crystal & symmetry & case & experiment & functional & average volume per atom [Å³/atom] \\
\hline
CuRuTaTi & F$\bar{4}$3m, No. 216 & at 4 GPa & - & MACE-MPA-0 (machine-learned potential) & 15 \\
Sn$_{2}$S$_{3}$Se & Cm, No. 8 & Cm order with 38% unlike pairs & - & r2SCAN+rVV10 & 24 \\
tin disulfide & Pa$\bar{3}$, No. 205 & - & - & PET-OMat-S+D3(BJ) (machine-learned potential) & 21 \\
Ti3Hf2CrN6 & P-6 & - & - & GGA-PBEsol & 11 \\
TaBiPb$_{2}$O$_{6}$ & Amm2, No. 38 & - & - & SevenNet-0 (machine-learned potential) & 18 \\
Al$_{2}$CuNi & P4/mmm, No. 123 & - & - & MACE-MPA-0 (machine-learned potential) & 12 \\
Nb$_{3}$TaAs$_{2}$N$_{2}$ & Cm, No. 8 & - & - & PET-OMAD-S (machine-learned potential) & 14 \\
NbTaC$_{2}$ & R$\bar{3}$m, No. 166 & +3% uniaxial strain along [11-20] & - & GGA-PBEsol & 11 \\
delafossite TaAgN$_{2}$ & R$\bar{3}$m, No. 166 & +0.5% biaxial strain in the (11-20) plane & - & PET-MAD-S 1.6 (machine-learned potential) & 14 \\
Co$_{3}$Ru$_{3}$MoTi & P4mm, No. 99 & at 2 GPa & - & PET-MAD-S 1.6 (machine-learned potential) & 13 \\
NiZrSi$_{2}$ & Pmn2$_{1}$, No. 31 & - & - & MACE-MPA-0 (machine-learned potential) & 14 \\
Zn$_{2}$SeTe & P3m1, No. 156 & at 2 GPa & - & PW91 & 25 \\
Hg$_{6}$SSe$_{2}$Te$_{3}$ & P3m1, No. 156 & - & - & optB88-vdW & 34 \\
tetragonal cesium superoxide & I4/mmm, No. 139 & -3.6% biaxial strain in the (001) plane & unstrained CsO2 (I4/mmm): volume = 24.55 Å³/atom (diffraction) & PET-OMAD-S (machine-learned potential) & 21 \\
Re3Al & Cmcm & - & - & GGA-PBEsol & 15 \\
Cr3NbN4 & P4/mmm & - & - & GGA-PBE & 10 \\
AlGa$_{2}$InO$_{6}$ & Cm, No. 8 & - & - & MACE-MPA-0 (machine-learned potential) & 12 \\
Si$_{5}$C$_{4}$Ge & I$\bar{4}$m2, No. 119 & +0.5% uniaxial strain along [001] & - & r²SCAN & 12 \\
Ru$_{9}$Nb$_{2}$Ta & P$\bar{3}$m1, No. 164 & - & - & PET-OMat-S (machine-learned potential) & 15 \\
Al$_{3}$In$_{2}$As$_{5}$ & R3m, No. 160 & -4.5% biaxial strain in the (0001) plane & - & GGA-PBEsol & 23 \\
LiInAuSn & F-43m & - & - & GGA-PBEsol & 20 \\
LiInS2 & P3m1 & - & LiInS2 (Pna21): volume = 22.43 Å³/atom (diffraction) & GGA-PBE & 24 \\
Zn$_{3}$Ni$_{4}$Si$_{3}$ & Pm, No. 6 & - & - & GGA-PBEsol & 13 \\
fluorite-type CoSi2 & Fm-3m & -1.5% biaxial strain in the (111) plane & unstrained CoSi2 (Fm-3m): volume = 12.87 Å³/atom (diffraction) & GFN1-xTB (tight binding) & 14 \\
Sc2TiSiO7 & Cm & -0.5% uniaxial strain along [100] & - & rigid-ion Morse (force field) & 12 \\
ThLi$_{2}$N$_{2}$ & P$\bar{3}$, No. 147 & at 3 GPa & ThLi2N2 (P-3) at ambient pressure: volume = 13.11 Å³/atom (diffraction) & GGA-PBEsol & 12 \\
γ-TiAl & P4/mmm & -1% uniaxial strain along [100] & - & EAM (force field) & 17 \\
Ni$_{2}$CoSi$_{6}$ & P$\bar{3}$m1, No. 164 & +0.75% biaxial strain in the (0001) plane & - & revPBE & 14 \\
NaScHf2O6 & Amm2 & - & - & r²SCAN & 13 \\
BiSbTe$_{3}$ & P2/m, No. 10 & +3% uniaxial strain along [010] & - & PBE+D3 & 35 \\
Ni$_{2}$Co$_{4}$FeMn & P3m1, No. 156 & - & - & MEAM (force field) & 11 \\
GeSb$_{2}$S$_{4}$ & R3m, No. 160 & +1.5% uniaxial strain along [11-20] & - & rev-vdW-DF2 & 23 \\